Computed values

* Fe4K2O7 (space group P-31m): r2SCAN+U+rVV10 ΔHf -1.78 eV/atom
* Ag2Rb2GeS4 (space group Fddd): r2SCAN+rVV10 V/N 25.8 Å3/atom [experiment: Ag2Rb2GeS4 (C2/c): volume = 26.06 Å³/atom (296 K, diffraction)]
* MnTlKCl6 (space group R3): r2SCAN+U maximum local moment m_max 4.44 μB, net magnetization 0.00 T, energy of the lowest non-ferromagnetic order relative to the ferromagnetic state -24.1 meV per magnetic atom
* CoBaF4 (space group I41/a): PBE+U mass per unit volume 4.33 g/cm3 [experiment: CoBaF4 (Cmc21): density = 4.98 g/cm³ (single crystal)]
* LiCON (space group Pca21): DFT-HSE06 computed lowest direct bandgap 7.96 eV
* AgSbI2F6 (space group P2/m): DFT-r2SCAN magnetic moment per atom 0.00 μB per atom
* MnVP4 (space group Cm): DFT-r2SCAN magnetic moment per atom 0.00 μB per atom
* GaNb2Ti2 (space group I4/mmm): DFT-r2SCAN V/N 17.1 Å3/atom